Calculated properties

| Compound | Space group | Case | Functional | Remark | Result | measured |
|---|---|---|---|---|---|---|
| Nb2Ta | Cmcm, #63 | - | SCAN+rVV10 | - | V/N 17.7 A^3/atom | - |
| ordered Zn0.8Cd0.2S | I-4m2, #119 | - | PBEsol | - | calculated E_g (direct) 1.730 eV | Zn0.8Cd0.2S (alloy, F-43m): band gap = 3.25 eV (film, 190 nm, optical absorption) |
| 2H beta-GaSe | - | ε_biax = +2% in the (10-10) plane | r²SCAN+D3(BJ) | - | calculated E_g (direct) 1.465 eV | unstrained GaSe (P63/mmc): smallest direct gap = 1.97 eV (powder, diffuse reflectance) |
| AuNi5 | P4/mmm, #123 | - | PBEsol | - | minimum optical phonon frequency ω_min at the Γ point (imaginary modes negative) 78.46 cm-1 | - |
| AgGa2LiTe4 | I-4, #82 | +3.6% strain applied along the [110] axis | PET-OMat-S (machine-learned potential) | without LO-TO splitting | top zone-centre optical mode 291 cm-1 | - |
| MnMo4 | R-3m, #166 | - | PBEsol | not the ground state | V/N 14.5 A^3/atom | - |
| AlLuMgO4 | Imma, #74 | - | MACE-MPA-0 (machine-learned potential) | - | minimum optical phonon frequency ω_min at the Γ point (imaginary modes negative) 73.33 cm-1 | - |
| RuSi | Pnma, #62 | - | PBEsol | - | intrinsic resistivity at 300 K 36.2 micro-ohm cm | - |
| La2Al3Ga | Pmm2 | - | HSE06 | - | formation enthalpy -0.64 eV per atom | - |
| K2CaGeO4 | I-4 | - | BLYP+U | doubtful: it relaxed to a cell whose proportions differ from the given one's by over 8% | V/N 19.1 A^3/atom | - |
| Mg2CdN2 | C2/m | on the lattice of Mg2ZnN2 | PBEsol | - | minimum optical phonon frequency ω_min at the Γ point (imaginary modes negative) 58.92 cm-1 | - |
| ordered SrCaSi0.5Ge0.5O4 | C2, #5 | - | HSE06 | - | formation enthalpy -2.85 eV per atom | - |
| Mo3N4V | P-6m2, #187 | - | PBEsol | - | DOS near E_F (about ±0.2 eV) 0.364 states/eV per atom; G_Hill 249.4 GPa; E_Hill 612.4 GPa; elastic tensor component C11 655.3 GPa; elastic tensor component C12 204.5 GPa; elastic tensor component C13 211.6 GPa | - |
| Ag2MnPbTe4 | I-42m, #121 | - | r2SCAN | - | DOS near E_F (about ±0.2 eV) 0.411 states/eV per atom; spin polarisation near the Fermi level 17.75 %; maximum spin magnetic moment on a single atom 4.317 Bohr magnetons | - |
| Li2YZr | Fm-3m, #225 | - | SevenNet-l3i5 (machine-learned potential) | - | minimum optical phonon frequency ω_min at the Γ point (imaginary modes negative) 139.8 cm-1 | - |
| CuMgRhZr | F-43m, #216 | - | LDA | - | calculated energy band gap 0.00 eV | - |
| GaGeTa2 | R3m, #160 | - | PBEsol | - | calculated energy band gap 0.00 eV | - |
| LaLuSbTe | R3m, #160 | - | MACE-MPA-0 (machine-learned potential) | - | elastic tensor component C44 43.84 GPa; Hill-averaged Poisson ratio 0.289; aggregate compressional wave velocity V_P 3.494 km/s; polycrystalline shear wave velocity 1.903 km/s; elastic Debye temperature θ_D 200.9 K | - |
| AlMo5 | Cmmm, #65 | - | PBEsol | - | minimum optical phonon frequency ω_min at the Γ point (imaginary modes negative) 151.0 cm-1 | - |
| HfIrMgZn | F-43m, #216 | - | optB88-vdW | without LO-TO splitting | top zone-centre optical mode 271 cm-1 | - |
| ordered Ba0.25Ca0.75S | P4/mmm, #123 | - | LDA | - | electron band mass 0.40 mₑ | - |
| ordered Rb0.5Cs0.5Au2P | I-4m2, #119 | - | r²SCAN+D3(BJ)-ATM | doubtful | static relative permittivity 13.5 | - |
| Co3CuAl2 | P4mm | +1.5% biaxial strain in the (001) plane | PBEsol+SOC | - | DOS near E_F (about ±0.2 eV) 0.741 states/eV per atom; maximum spin magnetic moment on a single atom 1.358 Bohr magnetons; maximum absolute site-resolved orbital moment m_orb 0.049 Bohr magnetons | - |
| GaNbO4 | C2/m, #12 | ε_biax = +1.5% in the (001) plane | PET-MAD-S 1.6 (machine-learned potential) | - | V/N 12.7 A^3/atom | unstrained GaNbO4 (C2): volume = 12.59 Å³/atom (diffraction) |